Simulation summary

r²SCAN+U run on CrTi2F9 [C2] finished: energy separation between the spin-up and spin-down valence band maxima = 2.30 eV, opposite-spin conduction band edge above the CBM = 0.06 eV
r²SCAN run on monoclinic lanthanum tin germanide La8Sn2Ge [C2/m, No. 12] finished: V/N = 32.4 Å3/atom
r²SCAN run on ZrNi4B [P6/mmm] finished: electron occupation of the 4d subshell per zirconium atom = 3.0, centroid of the occupied Zr 4d PDOS (E_F = 0) = -2.99 eV, electron occupation of the 3d subshell per nickel atom = 8.8, centroid of the occupied Ni 3d PDOS (E_F = 0) = -2.46 eV, electron occupation of the 2p subshell per boron atom = 2.7, centroid of the occupied B 2p PDOS (E_F = 0) = -4.85 eV
r²SCAN+rVV10 run on monoclinic palladium platinum telluride PdPt3Te8 [C2/m, No. 12] finished: average QTAIM charge of Pd = -0.17 e, average QTAIM charge of Pt = -0.45 e, average QTAIM charge of Te = 0.19 e
r²SCAN shifted to the HSE06 gap+SOC run on RbTlB2Cl8 [P-3] finished: E_onset (direct absorption, α = 1/μm) = 5.80 eV, theoretical offset of the absorption onset above the band gap = 0.15 eV, E_onset (direct absorption, α = 10/μm) = 5.80 eV, optical absorption coefficient for vertical transitions at a wavelength of 589 nm = 0.00 per μm, limiting efficiency of a 0.5-micrometre-thick solar cell based on the direct absorption spectrum = 0.0 %
r²SCAN run on monoclinic strontium calcium tantalum oxide Sr2CaTaO6 [P21/c, No. 14] finished: ΔE_f = -3.05 eV atom⁻¹
r²SCAN run on monoclinic RuSrO4F [C2/m, No. 12] finished: E_above_hull = 147 meV per atom, cohesion energy = 4.74 eV atom⁻¹, calculated density = 3.72 g/cc
r²SCAN run on orthorhombic Lu3Tl5 intermetallic [Cmcm, No. 63] finished: bandgap calculated with spin–orbit coupling (SOC) = 0.00 eV
r²SCAN run on tetragonal Sc5Mg2Ni2Pd intermetallic [P4/mbm, No. 127] finished: bare Drude plasma energy = 2.70 eV, minimum principal-axis bare plasma energy ħω_p,min = 2.16 eV, lowest plasmon energy = 12.14 eV, plasmonic quality factor −ε_1/ε_2 at 633 nm = 0.39, total solar absorptance of an opaque surface = 40 %, luminous transmittance T_lum for a 10 nm thin film = 32 %
r²SCAN run on Y3PO3 [C2/m] finished: hydrostatic pressure coefficient of the energy gap = 18.5 meV/GPa, theoretical band gap volume deformation potential = -1.95 eV, theoretical dE_g^dir/d ln V = 0.35 eV, K = 105 GPa
r²SCAN run on hexagonal GdMgAu intermetallic [P-62m, No. 189] finished: electron occupation of the 5d subshell per gadolinium atom = 2.4, centroid of the occupied Gd 5d PDOS (E_F = 0) = -2.10 eV, electron occupation of the 4f subshell per gadolinium atom = 7.0, centroid of the occupied Gd 4f PDOS (E_F = 0) = -5.75 eV, electron occupation of the 5d subshell per gold atom = 9.6, centroid of the occupied Au 5d PDOS (E_F = 0) = -5.14 eV
r²SCAN+rVV10 shifted to the HSE06 gap run on orthorhombic SnS (stannous sulfide) [Cmcm, No. 63] finished: static refractive index n(0) = 2.76, high-frequency dielectric constant ε_∞ = 7.64, n(589 nm) = 3.17, zero-frequency electronic birefringence Δn(0) = 0.567, Δn(589 nm) = 0.832, E_onset (direct absorption, α = 1/μm) = 2.13 eV; vs observed: SnS (Pnma): electronic permittivity 14 (single crystal, along c, 300 K, oscillator fit to polarised far-infrared reflectivity); SnS (orthorhombic): refractive index 3.6 (single crystal, infrared, extrapolated to zero wavelength, excluding lattice and free-carrier parts, infrared reflection)
r²SCAN run on orthorhombic LaMg4Ru intermetallic [Pmma, No. 51] finished: magnitude of e²qQ/h at the Ru site = 161 MHz, highest NQR transition frequency for Ru = 47.8 MHz
r²SCAN+U run on monoclinic potassium manganese vanadium oxide K2MnV4O12 [P21/c, No. 14] finished: electron occupation of the 3p subshell per potassium atom = 6.0, DOS-weighted average of E − E_VBM over occupied K 3p states = -12.45 eV, electron occupation of the 3d subshell per manganese atom = 5.1, DOS-weighted average of E − E_VBM over occupied Mn 3d states = -2.24 eV, electron occupation of the 3d subshell per vanadium atom = 2.9, DOS-weighted average of E − E_VBM over occupied V 3d states = -4.56 eV
r²SCAN run on Sr4PdZn [C2/c] finished: site-projected magnetic moment of Zn = 0.15 Bohr magnetons
r²SCAN+U+rVV10 run on orthorhombic rubidium thallium vanadium chloride RbTl2VCl5 [Immm, No. 71] finished: DOS effective mass m_d* of the conduction band = 4.3 mₑ, CB effective density of states at 300 K = 2.2e+20 cm^-3, energy distance to the next-lowest conduction band with the same spin orientation = 0.03 eV, hole eff. mass = 14 mₑ, valence-band density-of-states effective mass = 13 mₑ, effective density of states for holes at T = 300 K = 1.2e+21 cm^-3
r²SCAN+U run on monoclinic copper mercury plutonium oxide CuHgPu2O8 [P2/m, No. 10] finished: minimum plutonium–oxygen bond distance d_min = 1.83 Å, minimum copper–oxygen bond distance d_min = 1.87 Å, minimum mercury–oxygen bond distance d_min = 2.01 Å
r²SCAN run on hexagonal Co6IrPt intermetallic [P-6m2, No. 187] finished: average interband ε₂ between 800 and 2500 nm = 37
r²SCAN run on hexagonal Ti3Co2Sn3 intermetallic [P-62m, No. 189] finished: bare Drude plasma energy = 2.47 eV, minimum principal-axis bare plasma energy ħω_p,min = 2.37 eV, lowest plasmon energy = 16.32 eV, total solar absorptance of an opaque surface = 44 %, luminous transmittance T_lum for a 10 nm thin film = 20 %, hyperbolic bandwidth = 0.00 eV
r²SCAN run on Li3Bi2PuSe6 [C2/m] finished: minimum lithium–selenium bond distance d_min = 2.75 Å, minimum bismuth–selenium bond distance d_min = 2.93 Å, minimum plutonium–selenium bond distance d_min = 2.94 Å
r²SCAN run on hexagonal LaY3 intermetallic [P-6m2, No. 187] finished: product of resistivity and electron mean free path along the least favourable axis = 25.8 ×10⁻¹⁶ Ω m², transport spin polarization = -7 %
r²SCAN+U run on trigonal cesium barium plutonium bromide CsBaPuBr6 [P-31c, No. 163] finished: energy separation between the spin-up and spin-down valence band maxima = 1.20 eV, opposite-spin conduction band edge above the CBM = 1.70 eV
r²SCAN run on orthorhombic FePd5Pt6 intermetallic [Cmmm, No. 65] finished: electron occupation of the 3d subshell per iron atom = 6.3, centroid of the occupied Fe 3d PDOS (E_F = 0) = -4.03 eV, electron occupation of the 4d subshell per palladium atom = 9.2, centroid of the occupied Pd 4d PDOS (E_F = 0) = -2.90 eV, electron occupation of the 5d subshell per platinum atom = 9.0, centroid of the occupied Pt 5d PDOS (E_F = 0) = -3.21 eV
HSE run on monoclinic bismuth gallium selenide BiGaSe3 [P21/m, No. 11] finished: theoretical energy gap = 1.00 eV
r²SCAN+rVV10 run on monoclinic thallium lead lanthanum bromide TlPb2LaBr8 [P2/m, No. 10] finished: mean Bader basin volume V_Bader of Tl = 31.9 Å³, mean Bader basin volume V_Bader of Pb = 26.0 Å³, mean Bader basin volume V_Bader of La = 21.9 Å³, mean Bader basin volume V_Bader of Br = 41.6 Å³
r²SCAN+rVV10 run on triclinic C18H24O2 [P-1, No. 2] finished: C24 = 0.2 GPa, C25 = -0.8 GPa, C26 = 2.6 GPa, C34 = -0.4 GPa, C35 = 4.6 GPa, C36 = 0.7 GPa
r²SCAN run on rhombohedral CaLa2Y2 intermetallic [R-3m, No. 166] finished: reflectance (λ = 450 nm) = 61 %, reflectance (λ = 550 nm) = 59 %, reflectance (λ = 633 nm) = 59 %, reflectance (λ = 650 nm) = 59 %
r²SCAN run on tetragonal yttrium scandium zinc carbide YSc2ZnC [P4/mmm, No. 123] finished: magnetization = 0.073 T, DOS spin polarization at E_F = -5 %
r²SCAN run on tetragonal lanthanum iridium zinc antimonide La2Ir4ZnSb3 [P-4m2, No. 115] finished: reflectance (λ = 450 nm) = 46 %, reflectance (λ = 550 nm) = 44 %, reflectance (λ = 633 nm) = 46 %, reflectance (λ = 650 nm) = 46 %
r²SCAN+rVV10 run on monoclinic magnesium platinum fluoride MgPtF6 [C2/m, No. 12] finished: electron effective mass m* = 3.40 mₑ
r²SCAN run on orthorhombic Ba2Zn3 intermetallic [Cmcm, No. 63] finished: mean Bader basin volume V_Bader of Ba = 33.5 Å³, mean Bader basin volume V_Bader of Zn = 30.4 Å³
r²SCAN+U run on monoclinic yttrium manganese hafnium oxide Y2MnHfO6 [P21/c, No. 14] finished: B/G = 2.27, speed of sound (longitudinal) = 6.01 km s⁻¹, speed of sound (transverse waves) = 3.17 km s⁻¹, average sound speed v_avg = 3.54 km s⁻¹, T_D = 453 K, minimum phonon thermal conductivity = 1.3 W/(m·K)